Calculated properties

When Na2Ba2(O2)3 (C2/m) is calculated with r2SCAN, the formation energy is -1.71 eV/atom. We ran r2SCAN+rVV10 on Ra2Ga2Se5 (Pbca) and found that its calculated band gap is 2.09 eV. We ran r2SCAN on Fe2TcIn (P4/nmm) and found that its volume is 15.0 Å³/atom. We ran r2SCAN+D4 on Lu8Hf3Se18 (C2) and found that its shear modulus is 21 GPa and its Young's modulus is 52 GPa. When ordered W0.5Mo0.5O3 (P3) is calculated with r2SCAN, the density is 5.22 g/cm³, the energy above competing phases is 11 meV/atom and the cohesive energy is 6.01 eV/atom. When the (0001) surface of MnCo4Pt3 (R-3m) is calculated with r2SCAN, the work function is 4.94 eV. When manganese(II) pyroarsenate (C2) is calculated with r2SCAN, the largest atomic moment is 4.20 μB, the magnetisation is 0.00 T and the lead of parallel spins over the best other order is -12 meV per magnetic atom. We ran r2SCAN on Ni4Pd2In2N (I4/mmm) and found that its magnetic moment is 0.00 μB/atom. When ordered Mg0.75Zn0.25S (I-42m) is calculated with HSEsol, the formation energy is -1.41 eV/atom. When ScMoCo2SiAs (Pmn2_1) is calculated with r2SCAN+rVV10, the density is 7.46 g/cm³, the energy above competing phases is 164 meV/atom, the cohesive energy is 5.27 eV/atom and the states at Fermi level is 0.35 per eV per atom. We ran r2SCAN on the (110) surface of Ho2Pt (I4/mcm) and found that its work function is 3.06 eV. We ran PBEsol ΔSCF, scaled to measurement on Ca14Ac7P6NI28 (P3) (site: Ac1) and found that its estimated energy of Ce³⁺'s lowest 4f-5d absorption is 2.40 eV.